DFT results

Formula; Symmetry; System; experimental value; Method; Remark; Result
gallium phosphide (GaP); #166; +0.75% biaxial strain in the (0001) plane; -; GFN1-xTB (tight binding); -; "energy relative to the unstrained cell 0.903 meV/atom; mean in-plane stress, positive in tension 0.808 GPa"
B2 AlRu; #221; +2.4% uniaxial strain along [110]; unstrained AlRu (Pm-3m): volume 13.39 Å³/atom (diffraction); DFT-PBE; -; volume 13.7 Å³ per atom
β-MoSi₂; #180; -; MoSi2 (I4/mmm): Poisson's ratio 0.15 (single crystal, ultrasonic pulse echo at room temperature), Debye temperature 684 K; BLYP; -; "elastic constant C44 119.1 GPa; Poisson's ratio (Hill average) 0.209; longitudinal speed of sound in a polycrystal 7.470 km/s; transverse speed of sound in a polycrystal 4.530 km/s; elastic Debye temperature 613.7 K"
scandium yttrium aluminum oxide (ScYAl₂O₆); #164; -; -; DFT-PBEsol; -; energy of formation -3.31 eV per atom
NbZrO4; P-4m2; +2.4% biaxial strain in the (001) plane; -; DFT-PBEsol; -; strain normal to the (001) plane -1.109 %
Ga2CCl2; P-3m1; -; -; DFT (LDA); without LO-TO splitting; top optical phonon 530 cm⁻¹
zirconium titanium oxide (ZrTi₂O₆); #5; -0.75% biaxial strain in the (100) plane; -; rigid-ion Morse (force field); doubtful; "energy relative to the unstrained cell 0.189 meV/atom; mean in-plane stress, positive in tension -0.079 GPa"
2H-CuInO₂; -; -; -; DFT (LDA); -; "elastic constant C33 345.6 GPa; elastic constant C44 11.66 GPa; Poisson's ratio (Hill average) 0.398; longitudinal speed of sound in a polycrystal 5.336 km/s; transverse speed of sound in a polycrystal 2.200 km/s; elastic Debye temperature 312.0 K"